Simulation summary

CuInW₂O₈ (C2/c, No. 15)
functional: HSE
volume: 11.8 Å³/atom
lab value: volume 11.68 Å³/atom (diffraction)

LiCd₂GaSe₄ (I-4, No. 82)
functional: GGA-PBEsol
formation energy: -0.72 eV/atom

W4S6TeSe (Cm)
functional: vdW-DF-cx
remark: doubtful: it includes the strain energy of another functional's geometry
formation energy: -0.79 eV/atom

wurtzite AlN (P63mc), +1.5% shear strain between [1-100] and [11-20]
functional: PBEsol+D3(BJ)
calculated smallest direct gap: 4.328 eV
lab value: unstrained AlN (P63mc): band gap 6.19 eV (7 K)

CrS (chromium(II) sulfide) (P6₃/mmc, No. 194), on the lattice of CrSe
functional: DFT-LDA
magnetic moment: 1.48 μB/atom

Sc₃S₂ (R-3m, No. 166)
functional: AM05
remark: doubtful: it includes the strain energy of another functional's geometry
formation energy: -1.50 eV/atom

Ni2Ta4S11O (Cm)
functional: r²SCAN+rVV10
calculated band gap: 0.00 eV

Hf4ZrRh (P4/mmm)
functional: GGA-PBEsol
elastic constant C33: 142.9 GPa
elastic constant C44: 67.93 GPa
Drude plasma energy (mean over directions): 4.215 eV
Drude plasma energy (in the basal plane): 4.688 eV
Drude plasma energy (along c): 3.056 eV
resistivity times mean free path, ρλ (mean over directions): 10.86 10⁻¹⁶ Ω m²

MgTe (magnesium telluride) (R-3m, No. 166), -0.5% biaxial strain in the (0001) plane
functional: r²SCAN+D3(BJ)
volume: 32.6 Å³/atom
lab value: unstrained MgTe (P63mc): volume 32.42 Å³/atom (diffraction)

SrSnV₂O₈ (P-3m1, No. 164), -4.5% biaxial strain in the (11-20) plane
functional: DFT-LDA
calculated smallest direct gap: 3.314 eV

B2 YZn
functional: GGA-PBEsol
elastic constant C44: 46.75 GPa
Poisson's ratio (Hill average): 0.277
longitudinal speed of sound in a polycrystal: 4.360 km/s
transverse speed of sound in a polycrystal: 2.420 km/s
elastic Debye temperature: 287.3 K
lab value: C44 47.3 GPa (single crystal, single-crystal measurement), Debye temperature 307 K (from the elastic constants, on a single crystal)

TlCu₃O₂ (P-3m1, No. 164)
functional: LAK
calculated band gap: 0.81 eV